According to vdW-DF-C09, ordered Al0.75In0.25N (space group Cm, no. 8) (under uniaxial strain of +1.5% in the [010] direction, other dimensions fixed) has a computed smallest direct gap of 2.393 eV. At the HSE06 level, ordered PbS0.2Se0.2Te0.6 (space group I4mm, no. 107) (uniaxial strain ε = -0.8% along [001]) shows a computed smallest direct gap of 0.876 eV. At the PBE+D3(BJ) level, ordered MoS1.5Se0.5 (space group P3m1, no. 156) ((0001) in-plane biaxial strain of +3%, no out-of-plane cell relaxation) shows a computed smallest direct gap of 1.009 eV. At the PBEsol level, the cesium indium vanadium phosphide Cs4InVP4 (space group I222, no. 23) shows a computed smallest direct gap of 0.197 eV. At the HSE06@PBE level, BaCaMg4P4 (space group P2/m) shows a computed smallest direct gap of 2.013 eV. At the revPBE level, the potassium zinc phosphide K4ZnP2 (space group R-3m, no. 166) (+1% isotropic strain within the (0001) plane) shows a computed smallest direct gap of 1.109 eV. Experiment gives Sn3N4 (γ, spinel, Fd-3m) a band gap of 1.55 eV. According to HSE06@PBE, tritin tetranitride (Sn3N4) (space group P63, no. 173) has a computed smallest direct gap of 1.315 eV. In the lab, Mg0.5Zn0.5O (alloy, P63mc) shows a band gap of 4.5 eV (film). At the HSE06@PBE level, ordered Mg0.5Zn0.5O (space group P3m1, no. 156) shows a computed smallest direct gap of 3.417 eV.